First-principles data

Calculations on GeSc2Se2Te2 (space group I-4m2) with DFT (r2SCAN) yield a formation energy from the elements of -1.1 eV/atom. With DFT (PBE), we obtain for MnNi3 (space group P4/mmm) a formation energy from the elements of -0.1 eV/atom. Calculations on AuInSeTe (space group R3m) with SevenNet-0 (machine-learned potential) yield a formation energy from the elements of -0.3 eV/atom. With PET-OMAD-S (machine-learned potential), we obtain for YSc4InN6 (space group Cm) a formation energy from the elements of -1.6 eV/atom. Calculations on HfRhGe (space group P-62m) with DFT (LDA) (remark: doubtful: it includes the strain energy of another functional's geometry) yield a formation energy from the elements of -0.9 eV/atom. Calculations on LaPdSb2 (space group P4/nmm) with MACE-MPA-0 (machine-learned potential) yield a formation energy from the elements of -0.9 eV/atom. Calculations on Ni2NH (space group P-4m2) with DFT (PBE) (remark: doubtful: it includes the strain energy of another functional's geometry) yield a formation energy from the elements of 0.2 eV/atom. With PET-OMAD-S (machine-learned potential), we obtain for GaB2As2Sb (space group P3m1) a formation energy from the elements of 0.2 eV/atom. With DFT (r2SCAN), we obtain for YSc2AlN4 (space group C2/m) (remark: doubtful: it includes the strain energy of another functional's geometry) a formation energy from the elements of -1.8 eV/atom. Calculations on Mo2Se3Te (space group P3m1) with DFT (r2SCAN) (remark: doubtful: it includes the strain energy of another functional's geometry) yield a formation energy from the elements of -0.6 eV/atom. Calculations on Al5P3As2 (space group I-4m2) with DFT (PBEsol) yield a formation energy from the elements of -0.5 eV/atom. Calculations on In2AlP2Sb (space group P3m1) with DFT (PBEsol) yield a formation energy from the elements of -0.1 eV/atom. With r2SCAN+rVV10, we obtain for ZnCdCuO3 (space group P4mm) a formation energy from the elements of -0.9 eV/atom. Calculations on SiSn (space group R3m) with DFT (r2SCAN) yield a formation energy from the elements of 0.2 eV/atom. With DFT (LDA), we obtain for Mg2GeSiN4 (space group Pc) a formation energy from the elements of -1.2 eV/atom. With optB86b-vdW, we obtain for RhSe2 (space group P63/mmc) (remark: doubtful: it includes the strain energy of another functional's geometry) a formation energy from the elements of -0.1 eV/atom. Calculations on HfNb3 (space group P-6m2) with DFT (PBEsol) yield a formation energy from the elements of 0.3 eV/atom. With DFT (PBEsol), we obtain for HfTiO4 (space group R-3m) a formation energy from the elements of -3.2 eV/atom. When HfTiO4 (orthorhombic alpha-PbO2 type, disordered, Pbcn) is measured, the formation enthalpy is -2034 kJ/mol, or -3.513 eV/atom (powder, 298 K, oxide-melt solution calorimetry with tabulated oxide enthalpies). Calculations on CoPt3Si4 (space group Pm) with PET-OMat-S (machine-learned potential) yield a formation energy from the elements of -0.6 eV/atom. Calculations on AuLi2AsTe4 (space group P-42m) with DFT (LDA) yield a formation energy from the elements of -0.2 eV/atom. Calculations on BiSbTe3 (space group R3m) with PET-OMat-S+D3(BJ) (machine-learned potential) yield a formation energy from the elements of -0.2 eV/atom. Calculations on Ti3TaNb4Ru8 (space group P4mm) with DFT (PBE) yield a formation energy from the elements of -0.4 eV/atom. Calculations on CsZnCl3 (space group R-3m) with PW91 (remark: doubtful: it includes the strain energy of another functional's geometry) yield a formation energy from the elements of -1.5 eV/atom. Calculations on SiC (space group P3m1) with DFT (PBEsol) (remark: doubtful: it includes the strain energy of another functional's geometry) yield a formation energy from the elements of 0.3 eV/atom. As measured, SiC (phase not stated) has a formation enthalpy of -65.3 kJ/mol (298 K, marked uncertain).